Calculated properties

Within CHGNet 0.3.0 (machine-learned potential), ordered PbZr₀.₅Hf₀.₅O₃ [Pmm2] (+1.6% [001] uniaxial strain) is found to have a volume of 15 Å³/atom.
Within PBE, ZrVW [Imma] is found to have a volume of 18 Å³/atom.
Ti₅Al₂C₃ MAX phase (+2% [1-100] uniaxial strain) was studied in PBEsol, where its volume equals 13 Å³/atom.
Within PET-MAD-S 1.6 (machine-learned potential), Al₂Pb [P-3m1] is found to have a volume of 22 Å³/atom.
Within PBE, gamma-iron orthosilicate (+1.5% isotropic strain within the (001) plane) is found to have a volume of 10 Å³/atom. Experimentally, unstrained Fe2SiO4 (Fd-3m) has a volume of 9.98 Å³/atom (293 K, diffraction).
Within PBEsol, silver gallium sulfide [R3m] is found to have a volume of 19 Å³/atom. When AgGaS2 (I-42d) is measured, the volume is 21.15 Å³/atom (diffraction).
SrCu2PbSe4 [Ama2] was studied in PBEsol, where its volume equals 25 Å³/atom.
BaPbTeSe [R3m] (+0.5% [0001] uniaxial strain) was studied in PET-OMAD-S (machine-learned potential), where its volume equals 35 Å³/atom.
Within r2SCAN, ordered Sn₀.₁₂₅Si₀.₃₇₅Ge₀.₅ [Amm2] (+1.2% isotropic strain within the (001) plane) is found to have a volume of 23 Å³/atom.
cubic perovskite SrNbO3 [Pm-3m] (+2.4% uniaxial strain along [111]) was studied in PBEsol, where its volume equals 13 Å³/atom. Experiment gives unstrained SrNbO3 (Pnma) a volume of 13.07 Å³/atom (diffraction).
Within PET-OMat-S+D3(BJ) (machine-learned potential), Ca₃MnO₄ [C2/m] (+1% isotropic strain within the (010) plane) is found to have a volume of 13 Å³/atom.
Within PBE+U, MnNiF4 [Cmmm] (-2.4% uniaxial strain along [100]) is found to have a volume of 12 Å³/atom.
RuSi₂ [Fm-3m] was studied in LDA, where its volume equals 15 Å³/atom.
Within PBE, PbSi2Ge3 [Cm] (+2.25% biaxial strain in the (100) plane) is found to have a volume of 26 Å³/atom.
RuAl2 [I4/mmm] (+1% biaxial strain in the (001) plane) was studied in PBE, where its volume equals 14 Å³/atom.
In3AlN2P2 [Cmm2] was studied in PBE, where its volume equals 19 Å³/atom.
SrAsFeMnO6 [R3] was studied in PET-OMat-S (machine-learned potential) (remark: not the ground state), where its volume equals 12 Å³/atom.
CuPt-ordered Ga₀.₅Al₀.₅As (under 1.5 GPa pressure) was studied in PBEsol, where its volume equals 22 Å³/atom.
SnSi2CGe2 [Imm2] (+2% biaxial strain in the (001) plane) was studied in MACE-MPA-0 (machine-learned potential) (remark: doubtful: it relaxed to a cell whose proportions differ from the given one's by over 8%), where its volume equals 20 Å³/atom.
Cr3AlN [Pm-3m] was studied in MACE-MPA-0 (machine-learned potential), where its volume equals 11 Å³/atom.
YGa₅N₆ [P-3m1] was studied in PET-OMAD-S (machine-learned potential), where its volume equals 10 Å³/atom.
ordered Ge₀.₇₅Si₀.₂₅ [P-4m2] (+1.5% [100] uniaxial strain) was studied in GFN1-xTB (tight binding), where its volume equals 24 Å³/atom.
WO3 [Cmcm] was studied in r2SCAN, where its volume equals 14 Å³/atom. Experiment gives WO3 (P21/c) a volume of 13.22 Å³/atom (diffraction).
Within r2SCAN, ordered W₀.₅Mo₁.₅N [Cm] (-4.5% isotropic strain within the (001) plane) is found to have a volume of 12 Å³/atom.